r2SCAN with HSE06 band edges predicts that antisite Cu on the Ge sublattice in orthorhombic BaCu6Ge2S8 [Pbcm] (4c (0.01, 0.25, 0)) (remark: further charges may be stable) has an unpaired electron count at charge 0 of 1, an unpaired electron count at charge -1 of 2, an unpaired electron count at charge -2 of 1 and an unpaired electron count at charge -3 of 0.00.
r²SCAN gives a neutral missing O atom in monoclinic zinc tungsten oxide [P2/c] (4g position, fractional coordinates 0.28, 0.39, 0.06, O-rich chemical potential) an energy of formation of 5.24 eV.
r2SCAN+rVV10 with HSE06 band edges gives a Br self-interstitial in orthorhombic SrThBr6 [Pmma] a (+/0) charge transition level above the VBM of 1.76 eV, a (+/0) charge transition level below the CBM of 2.05 eV, a (0/−) charge transition level above the VBM of 2.20 eV and a (0/−) charge transition level below the CBM of 1.61 eV.
r²SCAN predicts that Ba and Sr on each other's sites in Ba3SrN2F2 [Cm] (charge: 0) has a swap energy ΔE_swap for two nearby atoms of -0.01 eV.
HSE06 gives rhombohedral Ba4HfO6(11-20) surface [R-3c] (top layer 2 Ba, then 2 O, from the bulk band edges) an ionization energy of 4.16 eV.
r²SCAN gives a neutral missing F atom in inverse perovskite barium lithium fluoride (F-rich limit) an energy of formation of 6.97 eV.
r²SCAN predicts that LiNbO2 [P63/mmc] has a nearest-neighbour Li–O distance of 2.11 Å and a nearest-neighbour Nb–O distance of 2.14 Å.
r²SCAN gives filled skutterudite Co4SnSb12(110) surface (top layer a half layer of Co2Sb2, then 2 Sb) a perpendicular relaxation of the outermost antimony atoms away from the slab's central plane of 0.12 Å and a perpendicular relaxation of the outermost cobalt atoms away from the slab's central plane of -1.18 Å.
r2SCAN with HSE06 band edges gives a missing Ag atom in monoclinic Ag3BiCd2O6 [C2/m] (4g position (0, 0.35, 0), host decomposition products as atomic reservoirs) (remark: further charges may be stable) an E_f(q = -1, E_F = E_VBM) of 2.29 eV.
r²SCAN gives Ruddlesden-Popper distrontium titanate a formation energy per atom of -3.35 eV atom⁻¹. Measurements on Sr2TiO4 (I4/mmm) find a formation enthalpy of -2288 kJ/mol (298 K, Kubaschewski's thermochemical tables).
r²SCAN predicts that hexagonal UPdSb(10-12) surface [P6_3/mmc] (top layer PdSb, then 2 U) has a perpendicular relaxation of the outermost antimony atoms away from the slab's central plane of 0.02 Å and a perpendicular relaxation of the outermost palladium atoms away from the slab's central plane of -0.74 Å.
r2SCAN with HSE06 band edges predicts that a Ga atom occupying a Si lattice site in zinc-blende GeSi [F-43m] has a (0/−) charge transition level above the VBM of 0.03 eV and a (0/−) charge transition level below the CBM of 1.07 eV.